formula & symmetry & system & functional & remark & result & experimental value \\
\hline
Heusler MnCo2Si & Fm-3m & +2.4% biaxial strain in the (001) plane & DFT (PBEsol) & - & density 7.598 g/cm³; mean distance to the nearest neighbour 2.426 Å; shortest distance from Si to its first shell of neighbours 2.426 Å; longest distance from Si to its first shell of neighbours 2.426 Å; strain normal to the (001) plane -2.461 % & - \\
VS2 & P-6m2 & - & DFT-LDA & - & density of states within about 0.2 eV of the Fermi level 0.951 states/eV per atom; spin polarisation near the Fermi level -3.13 %; largest spin moment on one atom 0.153 μB & - \\
Sn$_3$Br$_4$I$_2$ & No. 164 & (0001) plane strained biaxially by -1% & r2SCAN+rVV10 & - & volume 35.9 Å³ per atom & - \\
Ca3ScAu4 & P4/mmm & - & DFT (r2SCAN) & - & volume 22.4 Å³ per atom & - \\
alpha-perfluoromethane & No. 15 & under 1.5 GPa pressure & HSE06+D3 & doubtful: two programs disagree under rVV10 & lattice constant a 8.219 Å; lattice constant b 4.092 Å; lattice constant c 7.954 Å; change in volume -12.73 % & CF4 (C2/c): a = 8.435, b = 4.32, c = 8.48 Å (diffraction, on the paper's own axes) \\
Ni7Ga3 & C2/m & - & DFT (PBEsol) & without LO-TO splitting & top optical phonon 290 cm⁻¹ & - \\
HfPd$_7$ & No. 225 & under 4.5 GPa pressure & OFR2 & - & calculated band gap 0.00 eV & - \\
aluminium arsenide & - & - & DFT (r2SCAN) & - & hole mass (harmonic mean over directions) 0.266 m_e & - \\
Cu$_2$Ga$_2$SiGeSe$_8$ & No. 5 & - & SevenNet-0+D3(BJ) (machine-learned potential) & - & energy of formation -0.41 eV per atom & - \\
C$_{15}$H$_{26}$O$_3$S & No. 1 & under 1.5 GPa pressure & HSE06+D3(BJ) & - & calculated band gap 5.85 eV & - \\
Ga$_8$Si$_3$GeO$_4$ & No. 5 & (100) plane strained biaxially by +3% & DFT (PBEsol) & - & density of states within about 0.4 eV of the Fermi level 0.103 states/eV per atom; energy relative to the unstrained cell 13.71 meV/atom; mean in-plane stress, positive in tension 4.150 GPa & - \\
Cu$_2$In$_2$S$_3$Te & No. 5 & under 4 GPa pressure & MACE-MPA-0+D3(BJ) (machine-learned potential) & - & volume 21.8 Å³ per atom & - \\
RhGe$_2$ & No. 225 & - & DFT-LDA & - & volume 16.5 Å³ per atom & - \\
Ir$_2$Pd$_2$CoNi$_3$Si$_4$ & No. 42 & Fmm2-ordered & BEEF-vdW & - & density of states within about 0.4 eV of the Fermi level 0.540 states/eV per atom & - \\
D019 Fe$_3$Ge & - & (0001) plane strained biaxially by -3.6% & DFT (PBEsol) & - & lattice constant a 4.876 Å; lattice constant c 4.238 Å; density 9.141 g/cm³; mean distance to the nearest neighbour 2.413 Å; shortest distance from Ge to its first shell of neighbours 2.438 Å; longest distance from Ge to its first shell of neighbours 2.555 Å & unstrained Fe3Ge (DO19 (Ni3Sn type), P63/mmc): a = 5.174, c = 4.222 Å (powder, X-ray diffraction) \\
In$_5$Al$_3$As$_4$Sb$_4$ & No. 160 & - & DFT (r2SCAN) & - & energy of formation -0.32 eV per atom & - \\
PbSnS$_2$ & No. 38 & (001) plane strained biaxially by +1% & HISS & doubtful: the k-points may have missed a band edge, or a crossing of bands & calculated smallest direct gap 1.936 eV & - \\
HfZr$_3$Mo$_2$Si$_4$ & No. 8 & - & optPBE-vdW & - & calculated band gap 0.00 eV & - \\
TiSnTaSe$_6$ & No. 156 & - & HSE06+D3(BJ) & - & energy of formation -0.83 eV per atom & - \\
CaCuAs & No. 187 & - & DFT (r2SCAN) & - & volume 20.2 Å³ per atom & - \\
V$_5$RhCd$_2$ & No. 115 & - & MACE-MPA-0 (machine-learned potential) & - & bulk modulus 141 GPa & - \\
IrRu3 & Pm-3m & - & DFT (r2SCAN) & - & density 14.95 g/cm³; mean distance to the nearest neighbour 2.689 Å; lattice constant a 3.803 Å; mean distance from the Ru site to its 12 nearest neighbours 2.689 Å & - \\
NbV$_5$ & No. 164 & - & MACE-MPA-0 (machine-learned potential) & - & lowest optical phonon at the zone centre (negative if imaginary) 146.7 cm⁻¹ & - \\
LaNa$_2$BiS$_4$ & No. 10 & - & MACE-MPA-0 (machine-learned potential) & - & volume 25.3 Å³ per atom & - \\